Computed values

formula & symmetry & case & method & mean atomic volume [Å^3/atom] & expt. \\
\hline
tetragonal ordered Ba0.5Sr0.5TiO3 & P4mm & +3% equibiaxial strain in (001) & CHGNet 0.3.0 (machine-learned potential) & 13 & - \\
cubic Ga1 O4 V2 & Fd-3m & - & DFT-LDA & 10 & - \\
AlB3N4 & Pmm2 & - & r²SCAN+D3(BJ) & 10 & - \\
anti-K2NiF4-type Ca4As2O & - & - & r²SCAN & 23 & - \\
NaAg2CrF6 & P21/c & - & PBE+U & 14 & - \\
tetragonal Ag1 O1 S1 Y1 & I-4m2 & under an applied pressure of 4 GPa & PET-MAD-S 1.6 (machine-learned potential) & 17 & - \\
C14 Laves phase TiFe2 & - & -3% equibiaxial strain in (0001) & SevenNet-l3i5 (machine-learned potential) & 12 & unstrained TiFe2 (P63/mmc): volume = 12.89 Å³/atom (diffraction) \\
trigonal N2 Ta1 Ti1 & P-3m1 & - & r²SCAN & 10 & - \\
rhombohedral ordered In0.25Al0.75P0.5Sb0.5 & R3m & - & r²SCAN & 26 & - \\
tetragonal ordered Sn0.0625Si0.4375Ge0.5 & P-4m2 & under an applied pressure of 6 GPa & GFN1-xTB (tight binding) & 22 & - \\
WC-type MoN & P-6m2 & +2.4% biaxial strain in the (0001) plane & GGA-PBEsol & 10 & unstrained MoN (P63mc): volume = 10.01 Å³/atom (diffraction) \\
TiNbCP & R3m & - & GGA-PBEsol & 13 & - \\